Simulation summary

Task: estimate the rigid-ion Morse (force field) result for anatase-type SnO2 (I41/amd) (+1% uniaxial strain along [001]).
Answer: volume 13 Å^3/atom
In the lab, unstrained SnO2 (P42/mnm) shows a volume of 11.92 Å³/atom (diffraction).

Q: What does PBE give for tetragonal SnZrPb2O6 (I4/m)?
A: The volume is 14 Å^3/atom.

Task: estimate the rev-vdW-DF2 result for orthorhombic ScB3N4 (Pmm2).
Answer: volume 11 Å^3/atom

Q: What does EAM (force field) give for rhombohedral Ni2PtCo (R-3m)?
A: The volume is 12 Å^3/atom.

Task: estimate the LDA result for cubic ScZr3 (Pm-3m).
Answer: volume 22 Å^3/atom

Q: What does PBEsol give for TiCuAl2 (Imm2) (+4.5% uniaxial strain along [010])?
A: The volume is 15 Å^3/atom.

Q: What does AM05 give for GaAlAs2 (P3m1) (-1% biaxial strain in the (0001) plane)?
A: The volume is 23 Å^3/atom.

Q: What does revPBE give for GaB2As3 (Imm2) (+1% biaxial strain in the (001) plane)?
A: The volume is 18 Å^3/atom.

Task: estimate the PET-OMat-S (machine-learned potential) result for tetragonal Ru2CaSrO6 (I-42m) (at p = 4 GPa).
Answer: volume 12 Å^3/atom

Q: What does PBE+U give for orthorhombic FePtKF5 (Imma)?
A: The volume is 16 Å^3/atom.

Q: What does rigid-ion Morse (force field) give for cuprite (red copper oxide)?
A: The volume is 13 Å^3/atom.
As measured, it has a volume of 12.97 Å³/atom (diffraction).

Q: What does PET-OMAD-S (machine-learned potential) give for tetragonal hafnium zirconate (HfZrO4) (P-4m2)?
A: The volume is 11 Å^3/atom.

Q: What does PBE+U give for triclinic MnBaP2O7 (P-1)?
A: The volume is 14 Å^3/atom.

Task: estimate the LDA result for tetragonal GaBP2 (P-4m2).
Answer: volume 15 Å^3/atom

Q: What does MACE-MPA-0 (machine-learned potential) give for Pt2Pd2GeSi3 (Pm)?
A: The volume is 15 Å^3/atom.

Task: estimate the SevenNet-0 (machine-learned potential) result for cubic Si5Ge3 (P-43m) (-2.25% [110] uniaxial strain).
Answer: volume 21 Å^3/atom

Task: estimate the MACE-MPA-0 (machine-learned potential) result for rhombohedral Co7Mo3Nb3 (R3m) (+2% [0001] uniaxial strain).
Answer: volume 13 Å^3/atom

Task: estimate the PBE result for trigonal ZnCdTe2 (P3m1).
Answer: volume 33 Å^3/atom

Q: What does optB88-vdW give for orthorhombic Cu3Mg2O5 (Imm2)?
A: The volume is 12 Å^3/atom.

Task: estimate the PBEsol result for orthorhombic SiGe (Pmna).
Answer: volume 21 Å^3/atom

Q: What does PBEsol give for rhombohedral Cu4Au (R-3m)?
A: The volume is 13 Å^3/atom.

Q: What does PBEsol give for orthorhombic TiZrSi4 (Amm2) (ε_biax = -1.2% in the (001) plane)?
A: The volume is 15 Å^3/atom.

Task: estimate the r2SCAN result for Ge5Sn (P3m1).
Answer: volume 25 Å^3/atom

Task: estimate the EAM (force field) result for orthorhombic cobalt monoaluminide (CoAl) (Pmm2) (-0.75% [001] uniaxial strain) (remark: doubtful: it relaxed to a cell whose proportions differ from the given one's by over 8%).
Answer: volume 12 Å^3/atom

Task: estimate the PBE result for stishovite (SiO2) (P42/mnm).
Answer: volume 8 Å^3/atom
In experiments on it, the volume is 7.75 Å³/atom (diffraction).

Q: What does PET-MAD-S 1.6 (machine-learned potential) give for orthorhombic SnPb2S2Se (Imm2) (-2% [100] uniaxial strain)?
A: The volume is 27 Å^3/atom.

Task: estimate the SevenNet-0 (machine-learned potential) result for high-temperature Ru2Ge3.
Answer: volume 16 Å^3/atom
Experiment gives it a volume of 14.76 Å³/atom (diffraction).

Q: What does PBE give for NaCl-type calcium monoselenide?
A: The volume is 26 Å^3/atom.

Task: estimate the PET-OMAD-S (machine-learned potential) result for hexagonal In3RbSe2 (P6/mmm).
Answer: volume 29 Å^3/atom

Q: What does PET-MAD-S 1.6 (machine-learned potential) give for tetragonal Sn7Ir5 (I4mm)?
A: The volume is 20 Å^3/atom.

Q: What does LDA give for tetragonal ZrSi5N8 (I-4) (ε_biax = -1.5% in the (001) plane)?
A: The volume is 10 Å^3/atom.

Q: What does PBE give for cubic germanium(II) telluride (Fm-3m)?
A: The volume is 28 Å^3/atom.
Experimentally, it has a volume of 27.27 Å³/atom (diffraction).